Computed values

Formula	Space group	Case	Functional	Remark	Result	measured
type-I clathrate Ba4Au3Ge20	-	-	r2SCAN+D3	-	a-axis lattice constant 10.780 Å	a = 10.799 Å (diffraction)
trirutile CoTa2O6	-	-	PBE+U	-	mean atomic volume 11.8 Å3/atom	volume = 11.43 Å³/atom (diffraction)
rhombohedral Sb	R-3m	-	r2SCAN+rVV10	-	elastic stiffness c33 42.5 GPa; elastic stiffness c44 38.4 GPa; elastic stiffness c66 39.1 GPa	C33 = 42.7 GPa (single crystal, 293 K, ultrasonic), C44 = 39.6 GPa (trigonal, single crystal, 298 K), C66 = 34.2 GPa (single crystal, 298 K)
cubic perovskite BaZrO3	-	on the r2SCAN+rVV10 structure	r2SCAN	of the electrons alone, at long wavelengths	optical refractive index 2.12; optical birefringence 0.000	-
B1 Li1 O2	P2_1/c	-	LDA	-	a-axis lattice constant 5.832 Å; unit-cell parameter b 4.324 Å; c-axis lattice parameter 6.135 Å; β angle 117.64 deg	a = 5.853, b = 4.346 Å (monoclinic, infinite BO2 chains, single crystal, P2_1/c setting, single-crystal XRD, on the paper's own axes)
NiNb2O6	Pbcn	-	HSEsol	-	mean atomic volume 10.8 Å3/atom	volume = 11.09 Å³/atom (diffraction)
Mg1 O1	Fm-3m	-	rVV10	-	longitudinal sound speed cl 9.48 km s⁻¹; shear sound velocity 5.87 km s⁻¹; Debye temperature θD 902 K	longitudinal speed of sound = 9.68 km/s (periclase, 298 K, isotropic average from elastic moduli), transverse speed of sound = 6.046 km/s (rock salt, 298 K, Hill average of single-crystal elastic constants, ultrasonic pulse), Debye temperature = 946 K (periclase, single crystal)
K2 O4 W1	C2/m	-	PET-MAD (a learned potential that was trained on r2SCAN), at its own relaxed structure and not DFT's	-	mean atomic volume 18.2 Å3/atom	volume = 18.36 Å³/atom (diffraction)
BeAl6O10	P21/c	-	HSE06	-	mean atomic volume 8.6 Å3/atom	-
KBaB5O9	P21/c	on the r2SCAN structure	CAM-B3LYP	-	computed lowest direct bandgap 9.86 eV	-
YGG (Y3Ga5O12)	-	-	revTPSS	-	a-axis lattice constant 12.345 Å	a = 12.277 Å (cubic)
S3 Th2	Pnma	-	LDA	-	E_form -2.09 eV/atom	formation enthalpy = -258.6 kcal/mol (298 K, solution calorimetry)
K2 O5 Si2	Cc	-	r2SCAN+rVV10	-	mean atomic volume 14.9 Å3/atom	volume = 15.15 Å³/atom (150 K, diffraction)
B1 GdN	-	-	vdW-DF3-opt2	-	E_form -1.79 eV/atom	formation enthalpy = -331 kJ/mol, or -1.72 eV/atom (rock salt)
Cs1 I1 O3	R3m	-	HSE06+D3	-	E_form -0.98 eV/atom	Cs1 I1 O3 (phase not stated): formation enthalpy = -526.3 kJ/mol, or -1.091 eV/atom (298 K)
chalcopyrite ZnSiP2	I-42d	-	revPBE+D3	-	polycrystalline shear modulus G 55.5 GPa; E_iso 140 GPa; isotropic Poisson ratio ν 0.260; elastic stiffness c11 147 GPa; elastic stiffness c12 68.9 GPa; elastic stiffness c13 74.0 GPa	-
B1 K1 O2	R-3c	-	HSE06+D3	-	computed band-gap energy 6.10 eV	-
AlB2-type ZrB2	P6/mmm	-	optB86b-vdW	-	a-axis lattice constant 3.166 Å; c-axis lattice parameter 3.538 Å	a = 3.168, c = 3.528 Å (AlB2 type)
K1 O10 V4	Cmcm	-	revPBE+D3	-	mean atomic volume 13.4 Å3/atom	volume = 13.26 Å³/atom (diffraction)
P2 S6 Sn2	Pc	-	MS2	-	mean atomic volume 23.8 Å3/atom	volume = 22.86 Å³/atom (diffraction)
Mn1 P1 S3	C2/m	-	vdW-DF-cx	-	local spin moment on Mn 4.12 Bohr magnetons	ordered moment = 4.43 μB (for Mn, by neutron diffraction)
CsCl-type TmCd	Pm-3m	-	BEEF-vdW	-	elastic stiffness c33 75.6 GPa; elastic stiffness c44 45.5 GPa; elastic stiffness c66 45.5 GPa	-
HgCl2	Pnma	-	r2SCAN, corrected for spin-orbit coupling	-	computed lowest direct bandgap 3.25 eV	optical gap = 4.45 eV (300 K, optical absorption edge)
alpha-Li3BO3	-	-	HSEsol	-	mean atomic volume 8.4 Å3/atom	volume = 8.74 Å³/atom (diffraction)
tetragonal BiOCl	P4/nmm	-	r2SCAN	the highest polar mode's	TO phonon frequency at Γ 487 1/cm	-
As2 Zn3	P4_2/nmc	-	r2SCAN+D4	-	mean atomic volume 20.0 Å3/atom	volume = 20.33 Å³/atom (diffraction)
Cr2AlC MAX phase	P63/mmc	-	PBE+D3	in its own antiferromagnetic order	magnetic moment 0.00 μB/atom	-
linnaeite (Co3S4)	-	-	BLYP	-	local spin moment on Co 1.44 Bohr magnetons	-
Al1 Ca1 N3 Si1	Cc	-	vdW-DF3-opt2	-	E_form -1.50 eV/atom	-
TmFeO3	Pnma	-	r2SCANh	4f levels left out	computed lowest direct bandgap 3.07 eV	-
Na2SrGeS4	R3c	-	BEEF-vdW	-	a-axis lattice constant 23.893 Å; c-axis lattice parameter 7.030 Å	a = 23.543, c = 6.946 Å (296 K, diffraction)
L12 Mn3Ir	-	-	r2SCAN+D4	-	local spin moment on Mn 3.70 Bohr magnetons	ordered moment = 2.6 μB (L12 (AuCu3 type), for Mn)